YGa2 (Cmcm) / MACE-MPA-0 (machine-learned potential) (remark: doubtful: it relaxed to a cell whose proportions differ from the given one's by over 8%) / mean atomic volume 21.5 Å³/atom; vs observed: YGa2 (P6/mmm): volume 21.05 Å³/atom (diffraction)